DFT results

formula, symmetry, measured, method, volume [Å^3/atom]
Ga3Pd2La, P6/mmm, volume = 18.29 Å³/atom (diffraction), r2SCAN+rVV10, 18
Ti2PoS3, P-6m2, -, rev-vdW-DF2, 21
TiCu2Tl2Te4, C2/m, -, r2SCAN+rVV10, 26
ordered AgTe0.25S1.75, R3, -, r2SCAN, 21
Sn2InCa, P4/mmm, -, PBE, 27
Ca5Sb2As6, C2/m, -, r2SCAN, 27
K2MoO6C, C2, -, PBEsol, 19
AlPN2, Cc, -, r2SCAN, 13